Lu2(CN2)3 (R-3c): theory against experiment

Volume: experiment: 15.13 Å³/atom (293 K, diffraction) | calculated: r²SCAN-L 15.25 Å³/atom; r²SCAN+SOC 15.16 Å³/atom; CAM-B3LYP 15.48 Å³/atom; PET-MAD-S 1.6 (machine-learned potential) 15.28 Å³/atom; PET-OMAD-S (machine-learned potential) 14.86 Å³/atom; SevenNet-l3i5 (machine-learned potential) 15.34 Å³/atom; DFT-LDA 14.63 Å³/atom; rev-vdW-DF2 15.2 Å³/atom; r²SCAN 15.19 Å³/atom; GGA-PBEsol 15.07 Å³/atom; HSE 15.43 Å³/atom
Lattice constant c: experiment: 29.367 Å (293 K, diffraction) | calculated: r²SCAN 29.46 Å; HSE 29.38 Å
Highest zone-center phonon (calculated without LO-TO splitting): experiment: 2080 cm⁻¹ (infrared) | calculated: HSE 2308 cm⁻¹; r²SCAN 2274 cm⁻¹; SevenNet-l3i5 (machine-learned potential) 2292 cm⁻¹; GGA-PBEsol 2245 cm⁻¹
Lattice constant a: experiment: 6.267 Å (293 K, diffraction) | calculated: HSE 6.327 Å; r²SCAN 6.269 Å